DFT results

AlInSb2 in R3m was studied in PBEsol, where its mean atomic volume equals 31.9 Å³/atom.
Within PBEsol, wurtzite MgTe (remark: doubtful) is found to have a mean atomic volume of 33.3 Å³/atom. In experiments on it, the volume is 32.42 Å³/atom (diffraction).
Within PBE, Hf2ZrC2N in P3m1 is found to have a mean atomic volume of 12.4 Å³/atom.
Within LDA, Zn2MgO3 in I-4m2 (+2% (100) biaxial strain) is found to have a mean atomic volume of 11.8 Å³/atom.
Within r²SCAN, Al3Ti in Cmmm is found to have a mean atomic volume of 16.0 Å³/atom.
SrMg2Sb2 in P-3m1 was studied in LDA, where its mean atomic volume equals 28.5 Å³/atom. Experimentally, SrMg2Sb2 (P-3m1) has a volume of 29.96 Å³/atom (diffraction).
Ca3GeAs in Pm-3m was studied in PBEsol, where its mean atomic volume equals 31.9 Å³/atom.
bcc W (-2% (111) biaxial strain) was studied in EAM (force field), where its mean atomic volume equals 15.1 Å³/atom. Experimentally, unstrained W (Im-3m) has a volume of 15.85 Å³/atom (298 K, diffraction).
Within r²SCAN, B1 TiC is found to have a mean atomic volume of 10.2 Å³/atom. In experiments on it, the volume is 10.13 Å³/atom (diffraction).
cubic K3Sb was studied in SCAN, where its mean atomic volume equals 37.2 Å³/atom. Experimentally, K3Sb (Fm-3m) has a volume of 38.29 Å³/atom (diffraction).
HgCdTe2 in P3m1 was studied in Stillinger-Weber (force field), where its mean atomic volume equals 33.8 Å³/atom.
Within PW91, Cu5Ca in P6/mmm is found to have a mean atomic volume of 15.2 Å³/atom.
Within r²SCAN, NaNCO in R3m is found to have a mean atomic volume of 13.8 Å³/atom. When NaNCO (R3m) is measured, the volume is 13.93 Å³/atom (diffraction).
IrO2 in P42/mnm (+1.2% (001) biaxial strain) was studied in PBEsol, where its mean atomic volume equals 10.7 Å³/atom. In the lab, unstrained IrO2 (P42/mnm) shows a volume of 10.68 Å³/atom (diffraction).
Within optB86b-vdW, Mo2WTa in P2/m is found to have a mean atomic volume of 16.2 Å³/atom.
Within SevenNet-0 (machine-learned potential), A15 SnV3 is found to have a mean atomic volume of 15.3 Å³/atom. As measured, it has a volume of 15.23 Å³/atom (diffraction).
Within PBEsol+D3, AlGaN2 in P4/mmm (+2.4% (001) biaxial strain) is found to have a mean atomic volume of 9.1 Å³/atom.
Ba in Im-3m (+1.2% uniaxial strain along [111]) was studied in LDA, where its mean atomic volume equals 50.2 Å³/atom. When unstrained Ba (Im-3m) is measured, the volume is 62.50 Å³/atom (5 K, diffraction).
Ti2ZrHfN4 in P4/mmm was studied in TPSS, where its mean atomic volume equals 10.8 Å³/atom.
Zn2CaSb2 in P-3m1 was studied in r²SCAN, where its mean atomic volume equals 25.5 Å³/atom. When it is measured, the volume is 25.50 Å³/atom (diffraction).
Within rev-vdW-DF2, BAlP2 in R3m is found to have a mean atomic volume of 16.1 Å³/atom.
Within PBE, hexagonal close-packed Lu is found to have a mean atomic volume of 29.1 Å³/atom. In experiments on Lu (P63/mmc), the volume is 29.50 Å³/atom (diffraction).
Within PBEsol, 2H-SiC is found to have a mean atomic volume of 10.3 Å³/atom. In the lab, it shows a volume of 10.34 Å³/atom (diffraction).
rock-salt ScSb in Fm-3m (+0.5% (110) biaxial strain) was studied in PBE, where its mean atomic volume equals 25.5 Å³/atom. Experimentally, unstrained ScSb (Fm-3m) has a volume of 24.87 Å³/atom (diffraction).
KTaO3 in Pm-3m (-1.2% biaxial strain in the (001) plane) was studied in PBEsol, where its mean atomic volume equals 12.5 Å³/atom. Experiment gives unstrained KTaO3 (Pm-3m) a volume of 12.69 Å³/atom (298 K, diffraction).
Within r²SCAN, HfTa3C4 in I4/mmm is found to have a mean atomic volume of 11.4 Å³/atom.
Within PET-OMAD-S (machine-learned potential), Na4H3Cl in Pm-3m is found to have a mean atomic volume of 17.4 Å³/atom.
Within PBE, W2CSi in Pmm2 is found to have a mean atomic volume of 13.3 Å³/atom.
Sr2ZnN2 in I4/mmm was studied in PW91, where its mean atomic volume equals 19.2 Å³/atom. When it is measured, the volume is 19.24 Å³/atom (diffraction).
fcc Ir (pressurized to 8 GPa) was studied in MEAM (force field), where its mean atomic volume equals 13.9 Å³/atom. Experiment gives Ir (Fm-3m) at ambient pressure a volume of 14.15 Å³/atom (diffraction).
Within LDA, hexagonal close-packed Ru is found to have a mean atomic volume of 13.0 Å³/atom. When it is measured, the volume is 13.55 Å³/atom (diffraction).
CoRuSi2 in P4/mmm was studied in PBE, where its mean atomic volume equals 11.7 Å³/atom.